Computed values

α-LiAlO2 (R-3m), +0.5% uniaxial strain along [0001]
functional: PBEsol
mean lateral strain ε_lat: -0.030 %

ordered CdS0.5Se0.5 (Cm)
functional: HSEsol
theoretical minimum direct band gap: 1.599 eV

MnInFeO4 (Imma)
functional: PBE+U
E_f: -1.90 eV/atom

Co2FeMn (P4/mmm)
functional: PBEsol
E_f: -0.01 eV/atom

NiCo5Ti4 (P4/mmm), uniaxially strained by +0.8% along [100]
functional: EAM (force field)
cell volume per atom: 13.5 Å3/atom

Ba2InNbO6 (barium indium niobate) (P4/mmm)
functional: vdW-DF2
direction-averaged hole mass mh (harmonic mean): 0.671 m0

NaBiO2 (P63/mmc)
functional: LDA
remark: doubtful: the gap is so narrow that the bands may be crossed or inverted
theoretical minimum direct band gap: 1.559 eV

Cr2VTa4N7 (C2/m)
functional: MACE-MPA-0 (machine-learned potential)
cell volume per atom: 9.9 Å3/atom

TaTiSi4 (Amm2)
functional: PBE
cell volume per atom: 14.7 Å3/atom

PdNi3 (R-3m)
functional: MACE-MPA-0 (machine-learned potential)
K0: 201 GPa

TiInAs2 (P3m1)
functional: PBEsol
net magnetic moment μ: 0.17 Bohr magnetons per atom

CrMo4Zr3N8 (P3m1)
functional: PET-OMat-S (machine-learned potential)
lowest Γ-point phonon frequency excluding acoustic modes (imaginary reported as negative): 63.71 cm^-1

Fe7Hf4Ge6 (Im-3m)
functional: PBE
cell volume per atom: 14.4 Å3/atom

IrO2 (iridium dioxide) (P4_2/mnm), -4.5% biaxial strain parallel to (001)
functional: PET-OMAD-S (machine-learned potential)
cell volume per atom: 9.9 Å3/atom
expt.: unstrained IrO2 (P42/mnm): volume 10.68 Å³/atom (diffraction)

cubic calcium difluoride
functional: PBE+D2
average high-frequency dielectric constant: 2.284
expt.: electronic permittivity 2.05 (fluorite, 300 K, FT-IR reflectivity and transmittance with Lorentz fit)

NiCuAl3 (P3m1)
functional: PBE
cell volume per atom: 14.4 Å3/atom

AlGa5N6 (Cm), uniaxially strained by -3.6% along [010]
functional: PBE
longest N–neighbour distance in the first coordination sphere: 1.984 Å
mean lateral strain ε_lat: 0.817 %

B2AlP2As (P3m1)
functional: PET-MAD-S 1.6 (machine-learned potential)
C44: 76.33 GPa

alpha′-FeCo
functional: PW91
remark: doubtful
net magnetic moment μ: 0.11 Bohr magnetons per atom
expt.: saturation moment per atom 2.5 μB (ordered CsCl type, 298 K, atomically ordered, approximate value)

ordered Ga0.75Al0.25N (Cm), +1% biaxial strain parallel to (100)
functional: PBE
lattice parameter along the a axis: 11.75 Å
cell parameter along the b axis: 3.228 Å
lattice parameter c: 5.587 Å
D_calc: 5.203 g/cm3
average nearest-neighbor distance ⟨dNN⟩: 1.945 Å
distance from aluminum to the closest atom in its first coordination shell: 1.919 Å

LuCsCl4 (P4_2/nmc)
functional: PET-OMat-S+D3(BJ) (machine-learned potential)
cell volume per atom: 38.9 Å3/atom

Hf2PbBaO6 (Pmm2)
functional: SevenNet-l3i5 (machine-learned potential)
lowest Γ-point phonon frequency excluding acoustic modes (imaginary reported as negative): -59.10 cm^-1

ordered Sn0.5Ge0.5Te (P4/mmm)
functional: vdW-DF2
E_f: -0.22 eV/atom

Hf2CSi (R-3m), at p = 2 GPa
functional: LAK
electronic density of states near the Fermi level (within about 0.2 eV): 0.322 states/eV per atom

GaNbO4 (gallium orthoniobate) (Cmmm)
functional: PBE
E_f: -2.37 eV/atom

zinc-blende Si0.5Ge0.5
functional: r²SCAN
E_f: 0.01 eV/atom

In3PAs2 (C2), C2-type order, 56% pairs of dissimilar atoms
functional: r²SCAN
theoretical bandgap: 0.38 eV
expt.: In3PAs2 (alloy, F-43m): band gap 0.7 eV (0 K, transmission edge and photoluminescence)

ordered Sn0.5Ge0.5S, sheet, uniaxial ΔL/L0 = -1.5% along the in-plane direction orthogonal to a shortest lattice vector
functional: rev-vdW-DF2
electron affinity: 3.94 eV

AlBP2 (P-6m2)
functional: MACE-MPA-0 (machine-learned potential)
remark: doubtful: it includes the strain energy of another functional's geometry
E_f: 0.04 eV/atom

HgNa2GeO4 (Pmm2), at p = 4.5 GPa
functional: PBEsol
longest Na–neighbour distance in the first coordination sphere: 2.350 Å
change in cell volume: -3.867 %

TaSiCSn (Pmm2), uniaxially strained by -1.5% along [001]
functional: r²SCAN
electronic density of states near the Fermi level (within about 0.2 eV): 0.599 states/eV per atom

SnSi5C6 (Cm)
functional: GFN1-xTB (tight binding)
K0: 197 GPa